According to MS2, the (010) surface plane of monoclinic InGaAlP3 [Cm, No. 8] (8.0 Å film) has a conduction band minimum below the vacuum level of 4.05 eV. At the r²SCAN level, the (100) surface of Ga2Al3Sb5 [C2] (19.4 Å film) shows a conduction band minimum below the vacuum level of 4.07 eV. At the HSEsol level, the (010) surface plane of monoclinic RbAgHfTe3 [P21/m, No. 11] (8.3 Å film) shows a conduction band minimum below the vacuum level of 3.35 eV. At the revPBE level, the (11-20) surface plane of hexagonal Hf2N2S [P63/mmc, No. 194] (5.3 Å film) shows a conduction band minimum below the vacuum level of 4.54 eV. At the LDA level, a nanosheet of rhombohedral indium monotelluride [R3m, No. 160] (1 layer) shows a conduction band minimum below the vacuum level of 3.96 eV. At the GGA-PBE level, the (010) surface plane of orthorhombic ordered Sn0.5Si0.5O2 [Cmmm, No. 65] (9.7 Å film) shows a conduction band minimum below the vacuum level of 5.62 eV. According to BLYP, the (110) surface of rock-salt KCl [Fm-3m] (13.3 Å film) has a conduction band minimum below the vacuum level of 1.24 eV. In experiments on KCl (Fm-3m), the electron affinity is 0.6 eV (published photoelectric threshold minus luminescence-excitation gap). According to GGA-PBEsol, the (110) surface plane of orthorhombic ordered In0.5Ga0.5P [Pmn21, No. 31] (10.7 Å film) has a conduction band minimum below the vacuum level of 3.55 eV.